Calculated properties

Task: estimate the DFT-PBEsol result for the (10-11) surface of Hf5N4 (R-3m) (11.0 Å film) (remark: doubtful: the cells may differ in a second way, such as a distortion that only some of them made, so their differences needn't come from the stated change).
Answer: electronic density of states near the Fermi level (within about 0.2 eV) 0.476 states/eV per atom

Task: estimate the DFT-r2SCAN result for the (100) surface of AlCsH2 (Cmcm) (8.9 Å thin film).
Answer: calculated E_g^dir 0.294 eV

Q: What does r2SCAN+SOC give for the (100) surface of La4SnSe3 (I4/mmm) (15.4 Å film)?
A: The E_vac − E_F is 2.7 eV.

Task: estimate the DFT-HSE06 result for ZnPb3STeSe2 (Amm2) (remark: doubtful: it relaxed to a cell whose proportions differ from the given one's by over 8%).
Answer: average volume per atom 30 Å³ per atom

Task: estimate the DFT-HSE06 result for AlGdO3 perovskite.
Answer: calculated largest spacing between adjacent energy levels near the Fermi level 6.810 eV, calculated E_gap (HOMO-LUMO) 6.810 eV and maximum atom-resolved spin moment 6.847 Bohr magnetons
As measured, it has an optical gap of 7.08 eV (host exciton energy) and an ordered moment of 6.1 μB (for Gd, below 0.83 of the Néel temperature, neutron diffraction).

Task: estimate the DFT-PBEsol result for the neutral point defect v_S (next to 1 Cd and 3 Mg) in Cd4Mg3S4Se3 (P1) (28-atom host supercell, chemical potentials taken from the elemental phases).
Answer: energy of formation 3.5 eV

Q: What does DFT-PBEsol give for the neutral point defect Ga_As (site 4 of 4) in Al3GaAs4 (P3m1) (calculated in a cell of 32 atoms)?
A: The calculated E_gap (HOMO-LUMO) is 0.000 eV.

Task: estimate the SCAN+rVV10 result for the neutral point defect v_Pd (site 4 of 5) in AgPd14Cr (P4/mmm) (32-atom host supercell, chemical potentials taken from the elemental phases) (remark: doubtful: it includes the strain energy of another functional's geometry).
Answer: energy of formation 1.3 eV

Q: What does DFT-r2SCAN give for the neutral point defect Pt_Te in PtSc6Te2 (P31m) (calculated in a cell of 27 atoms)?
A: The average outward displacement of the defect's nearest neighbors is -0.109 Å and the maximum host-atom displacement is 0.190 Å.

Task: estimate the TM result for the neutral point defect v_Sc in Zn4RhSc (F-43m) (24-atom host supercell, chemical potentials taken from the elemental phases) (remark: doubtful: it includes the strain energy of another functional's geometry).
Answer: energy of formation 4.6 eV

Q: What does DFT (LDA) give for InNi3Ag (C2/m)?
A: The electronic density of states near the Fermi level (within about 0.4 eV) is 1.010 states/eV per atom and the maximum atom-resolved spin moment is 0.001 Bohr magnetons.

Q: What does DFT-r2SCAN give for Ni2CuIn2 (P-3m1)?
A: The a-axis length is 4.146 Å, the lattice parameter c is 5.310 Å, the crystallographic density D_x is 8.625 g/cc, the mean nearest-neighbour (NN) spacing is 2.521 Å and the average distance d_avg from Cu to the 6 nearest atoms is 2.507 Å.

Q: What does DFT-r2SCAN give for the point defect As_V in A15 V3Ge (Pm-3n) (1-in-24 replacement)?
A: The substitution energy is 0.4 eV.

Q: What does vdW-DF-cx give for the (100) surface of PdK2Te2 (Immm) (12.0 Å thin film) (remark: doubtful: it includes the strain energy of another functional's geometry)?
A: The surface energy γ is 0.7 J/m².

Q: What does r2SCAN+D3(BJ)-ATM give for the neutral point defect O_i in Zn10Cu2La (P-1) (calculated in a cell of 26 atoms)?
A: The electronic density of states near the Fermi level (within about 0.4 eV) is 0.302 states/eV per atom.

Task: estimate the DFT-r2SCAN result for TiRuIr2O8 (Imm2).
Answer: electronic density of states near the Fermi level (within about 0.4 eV) 0.452 states/eV per atom, shear modulus (VRH average) 101.5 GPa, modulus of elasticity (Hill average) 271.5 GPa, E_mix (ref. RuIrO4 and TiIrO4, both I41md) 17.93 meV atom⁻¹, Poisson's ratio (Hill) 0.338 and v_L (polycrystal) 6.913 km s⁻¹